DFT results

## β-cobalt oxyhydroxide
r2SCAN meta-GGA results
modulus of rigidity (G): 78 GPa
tensile modulus: 211 GPa

## TlAgS (space group Pnma)
DFT (PBE) results
heat of formation: -0.21 eV per atom
measured: formation enthalpy = -72.91 kJ/mol (298 K, EMF)

## SnGe4Te5 (space group R3m)
DFT (PBEsol) results
αK_T (PBEsol, 300 K): 1.43 MPa/K

## AlCuTi (space group Cmcm, no. 63)
DFT (PBE) results
heat of formation: -0.33 eV per atom

## W2Cl6F (space group P42/mmc, no. 131)
r2SCAN+U results
magnetic moment: 0.00 μB per atom

## SnRu4MnMo2 (space group P4/mmm, no. 123)
r2SCAN meta-GGA results
cell volume per atom: 14.9 Å³ per atom

## FeMnSe2 (space group P-4m2, no. 115)
r2SCAN meta-GGA results
cell volume per atom: 25.1 Å³ per atom

## Zn2BO4H (space group P21, no. 4)
r2SCAN meta-GGA results
theoretical density: 3.62 g cm⁻³
formation energy ΔE_cp relative to the most competing phases: 12 meV per atom
atomization energy per atom: 4.69 eV per atom

## FeThP2 (space group Cccm, no. 66)
r2SCAN meta-GGA results
magnetic moment: 0.00 μB per atom

## S2O7I3Cl3 (space group P1, no. 1)
PBE+D3 results
heat of formation: -0.71 eV per atom

## Mn2NaKO4 (space group Pm, no. 6)
r2SCAN+U+rVV10 results
theoretical density: 4.05 g cm⁻³
formation energy ΔE_cp relative to the most competing phases: 40 meV per atom

## CsYGeS4 (space group P212121)
r2SCAN+rVV10 results
heat of formation: -1.51 eV per atom

## Zr2AsO2 (space group P63/mmc)
DFT (PBE) results
modulus of rigidity (G): 71.9 GPa
tensile modulus: 187 GPa

## LuAu4 (space group I4/m)
DFT (PBE) results
bulk modulus B_0: 121 GPa

## Th2AlSn (space group Fm-3m)
r2SCAN meta-GGA results
theoretical density: 9.06 g cm⁻³
formation energy ΔE_cp relative to the most competing phases: 319 meV per atom
atomization energy per atom: 4.93 eV per atom
density of states at the Fermi energy: 1.13 per eV per atom

## Au3Cs3SbP (space group R3m, no. 160)
r2SCAN meta-GGA results
cell volume per atom: 35.5 Å³ per atom

## LiK2CsSe4 (space group I4/mcm, no. 140)
r2SCAN meta-GGA results
theoretical density: 3.11 g cm⁻³
formation energy ΔE_cp relative to the most competing phases: 65 meV per atom
atomization energy per atom: 2.83 eV per atom

## Li2CrO4 (lithium chromate) (space group I-42d, no. 122)
r2SCAN meta-GGA results
calculated smallest direct gap: 2.92 eV

## InPtPdDy (space group R-3m, no. 166)
DFT (PBE) results
cell volume per atom: 19.7 Å³ per atom

## ZnSrI4 (space group I41/a, no. 88)
HSEsol results
calculated VBM–CBM gap: 3.38 eV

## Ni4FeP (space group Pmn21, no. 31)
r2SCAN meta-GGA results
remark: the magnetic order is undecided
magnetic moment: 0.00 μB per atom

## VAl3O6 (space group R32, no. 155)
DFT (PBE) results
theoretical density: 4.14 g cm⁻³
formation energy ΔE_cp relative to the most competing phases: 50 meV per atom
atomization energy per atom: 6.19 eV per atom
density of states at the Fermi energy: 0.42 per eV per atom

## RuMoGe (space group Pnma, no. 62), without spin polarization
r2SCAN meta-GGA results
bulk modulus B_0: 239 GPa

## RuKO3 (space group Fd-3m, no. 227)
r2SCAN meta-GGA results
highest magnetic moment on any atom: 1.37 Bohr magnetons
magnetisation μ_0M: 0.00 T
energy of the lowest non-ferromagnetic order relative to the ferromagnetic state: -132 meV per magnetic atom